Compound	Symmetry	Case	Theory	Remark	Volume [Å³/atom]	observed
Al2Ru3Ti	#65	-	BEEF-vdW	-	14.0	-
ZnAlAsS	R3m	-3.6% biaxial strain in the (0001) plane	MACE-MPA-0 (machine-learned potential)	-	20.9	-
ZrPt2O6	P-31m	-	r²SCAN	-	11.6	-
V4Mo	#2	-	PET-OMat-S (machine-learned potential)	-	13.9	-
Zn2NbTi3	#123	-	BEEF-vdW	-	16.5	-
Al2CuSe3Br	#8	-	r²SCAN	-	24.5	-
HfK2Cl2I4	#12	+1.2% uniaxial strain parallel to [001]	r²SCAN	-	37.9	-
Lu2B2O4SeS	Cm	-	SevenNet-0 (machine-learned potential)	-	18.4	-
spinel ZnGa2O4	Fd-3m	-	PET-MAD-S 1.6 (machine-learned potential)	-	10.3	-
Zn3HgSTe3	#156	+2.4% biaxial strain parallel to (10-10)	MACE-MPA-0 (machine-learned potential)	-	29.9	-
CaSrBaS3	#12	-	r²SCAN	-	27.9	-
RbH2SeI	#51	-	GGA-PBEsol	-	31.5	-
Al2InN3	#44	-0.5% biaxial strain parallel to (010)	r²SCAN	-	11.8	-
Ga2Se2Te	#109	-2% uniaxial strain parallel to [001]	HSEsol	-	27.7	unstrained Ga2Se2Te (I41md): volume 28.26 Å³/atom (diffraction)
MnHf3O	#221	-	r²SCAN	doubtful	16.8	-
Zn3CdS4	#160	-	HSE	-	21.3	-
SiP	R3m	at 4 GPa	PET-MAD-S 1.6+D3(BJ) (machine-learned potential)	-	18.4	SiP (Cmc21) at ambient pressure: volume 20.64 Å³/atom (293 K, diffraction)
Hg2MgSe3	#36	-	r²SCAN	-	28.4	-
Nb4Ta3	#139	-1.5% biaxial strain parallel to (110)	GGA-PBEsol	-	17.4	-
NbV2C2	#15	-	PET-OMat-S (machine-learned potential)	-	11.4	-
Al4Ni5Ta	#123	-	r²SCAN	-	12.2	-
Au3Sr2Ge	#166	-	r2SCAN-L	-	23.2	-
Co2ScBSi	#42	-	MACE-MPA-0 (machine-learned potential)	-	11.9	-
GaAlNa2Se4	#121	-	SevenNet-l3i5+D3(BJ) (machine-learned potential)	-	22.0	-
GaAl2Zn6V3	#12	-1.5% biaxial strain parallel to (001)	PET-OMat-S (machine-learned potential)	-	13.9	-
InSc2N3	#47	-	HSE	-	11.7	-
V3S2	#139	pressure: 1.5 GPa	r2SCAN+rVV10	-	14.2	-
Al2InNAs2	#156	-0.5% biaxial strain parallel to (0001)	PET-OMat-S (machine-learned potential)	-	20.6	-
B4PAs2Sb	Pmm2	-0.5% biaxial strain in the (100) plane	PET-OMat-S (machine-learned potential)	-	14.3	-
In2CuLiTe4	#82	-	HSE	-	31.7	-
TiSnS2Se2	#156	pressure: 8 GPa	rVV10	-	20.3	-
AgGdO2	#166	-	GGA-PBEsol	-	16.8	-